Q: What does DFT-LDA give for the (100) face of MnFeAl$_2$ (space group I$\bar{4}$m2, no. 119) (thickness t = 5.4 Å)?
A: The DOS within ~0.2 eV of E$_F$ is 0.769 states/eV per atom, the spin polarization near E$_F$ is -29.90 % and the highest spin magnetic moment among all atomic sites is 3.161 μB.

Task: estimate the r²SCAN result for the (100) surface of HfZr2N (space group Immm) (9.9 Å film).
Answer: DOS within ~0.2 eV of E$_F$ 0.776 states/eV per atom

Task: estimate the GGA-PBEsol result for the (100) face of RbCuFCl$_2$ (space group I4/mcm, no. 140) (thickness t = 3.6 Å) (remark: doubtful: the k-mesh, or the interpolation on it, may be too coarse).
Answer: DOS within ~0.2 eV of E$_F$ 0.251 states/eV per atom

Q: What does HSE06+D3(BJ) give for an isolated sheet of ZrVSnSe$_6$ (space group Cm, no. 8) (2-layer) (remark: doubtful: the cells may be in different spin or electronic states, so their differences needn't come from the stated change)?
A: The DOS within ~0.2 eV of E$_F$ is 0.156 states/eV per atom and the spin polarization near E$_F$ is 43.79 %.

Q: What does GGA-PBEsol give for the (100) surface of YNbN2 (space group Pnma) (5.6 Å film)?
A: The DOS within ~0.2 eV of E$_F$ is 0.231 states/eV per atom.

Q: What does r2SCAN+D3(BJ)-ATM give for the (110) face of PdAsO$_4$ (space group I4$_1$md, no. 109) (thickness t = 4.6 Å)?
A: The DOS within ~0.2 eV of E$_F$ is 0.819 states/eV per atom.

Task: estimate the r²SCAN result for MgLaCu$_2$Al (space group I$\bar{4}$m2, no. 119).
Answer: DOS within ~0.2 eV of E$_F$ 0.766 states/eV per atom

Q: What does vdW-DF-cx give for an isolated sheet of GaSnTe (space group R$\bar{3}$m, no. 166) (2-layer)?
A: The DOS within ~0.2 eV of E$_F$ is 0.113 states/eV per atom.

Q: What does GGA-PBEsol give for Ni$_2$ZrGe$_2$ (space group I4/mmm, no. 139)?
A: The DOS within ~0.2 eV of E$_F$ is 0.628 states/eV per atom, the Voigt–Reuss–Hill shear modulus is 62.55 GPa, the Young's modulus (Voigt–Reuss–Hill average) is 166.6 GPa, the second-order elastic constant C$_{11}$ is 226.4 GPa, the second-order elastic constant C$_{12}$ is 115.0 GPa and the second-order elastic constant C$_{13}$ is 140.5 GPa.

Task: estimate the HSE12s result for the (100) surface of TaNb2Mo5 (space group I4/mmm) (11.2 Å film).
Answer: DOS within ~0.2 eV of E$_F$ 0.634 states/eV per atom

Q: What does HSE give for the (10$\bar{1}$0) face of PtNi$_3$ (space group R$\bar{3}$m, no. 166) (thickness t = 5.3 Å)?
A: The DOS within ~0.2 eV of E$_F$ is 0.303 states/eV per atom, the spin polarization near E$_F$ is -15.83 % and the highest spin magnetic moment among all atomic sites is 1.353 μB.

Task: estimate the HSE result for the (11$\bar{2}$0) face of PtPdNi$_2$ (space group R$\bar{3}$m, no. 166) (thickness t = 6.7 Å).
Answer: DOS within ~0.2 eV of E$_F$ 0.260 states/eV per atom, spin polarization near E$_F$ 20.38 % and highest spin magnetic moment among all atomic sites 1.286 μB

Task: estimate the DFT-LDA result for the (11$\bar{2}$0) face of TiPd$_2$In (space group P6$_3$/mmc, no. 194) (thickness t = 8.7 Å).
Answer: DOS within ~0.2 eV of E$_F$ 0.797 states/eV per atom

Q: What does GGA-PBEsol give for the (001) face of Ti$_3$Zn$_2$O (space group P4$_1$32, no. 213) (thickness t = 6.7 Å)?
A: The DOS within ~0.2 eV of E$_F$ is 0.917 states/eV per atom.

Q: What does DFT-LDA give for the (010) face of Y$_6$GaTe$_5$ (space group C2/m, no. 12) (thickness t = 19.2 Å)?
A: The DOS within ~0.2 eV of E$_F$ is 0.568 states/eV per atom.

Task: estimate the HSEsol result for the (0001) surface of MgNi2Cu3 (space group R-3m) (18.8 Å film) (remark: doubtful).
Answer: DOS within ~0.2 eV of E$_F$ 0.453 states/eV per atom

Q: What does HSE give for Sc$_2$ZrAl$_5$ (space group I4/mmm, no. 139)?
A: The DOS within ~0.2 eV of E$_F$ is 0.351 states/eV per atom.

Task: estimate the r²SCAN result for the (001) face of Au$_2$Ag$_3$ (space group Immm, no. 71) (thickness t = 7.2 Å).
Answer: DOS within ~0.2 eV of E$_F$ 0.277 states/eV per atom

Q: What does GGA-PBEsol give for UAsS (space group P4/nmm, no. 129)?
A: The DOS within ~0.2 eV of E$_F$ is 1.641 states/eV per atom, the spin polarization near E$_F$ is 78.24 % and the highest spin magnetic moment among all atomic sites is 1.855 μB.
Experiment gives it an ordered moment of 1.24 μB (for U, 4 K, neutron powder diffraction).

Q: What does DFT-LDA give for MgSc$_4$C$_2$S (space group P$\bar{6}$m2, no. 187)?
A: The DOS within ~0.2 eV of E$_F$ is 0.548 states/eV per atom.

Q: What does HSE give for a slab cut parallel to the (101) plane of CaCu$_4$Zn$_2$ (~8 Å thick, indexed on the ordered crystal's axes, outermost Cu replaced by Au) (remark: doubtful)?
A: The DOS within ~0.2 eV of E$_F$ is 0.294 states/eV per atom.

Q: What does rVV10 give for AsP (space group P21/m)?
A: The DOS within ~0.2 eV of E$_F$ is 0.153 states/eV per atom and the mean Fermi speed is 5.404 10⁵ m/s.

Task: estimate the r²SCAN result for the (100) face of Mn$_2$CoNi (space group I$\bar{4}$m2, no. 119) (thickness t = 3.5 Å).
Answer: DOS within ~0.2 eV of E$_F$ 0.419 states/eV per atom, spin polarization near E$_F$ -38.06 % and highest spin magnetic moment among all atomic sites 4.121 μB

Q: What does DFT-LDA give for the (100) surface of ScZrTi2P2 (space group I4mm) (7.3 Å film)?
A: The DOS within ~0.2 eV of E$_F$ is 1.062 states/eV per atom.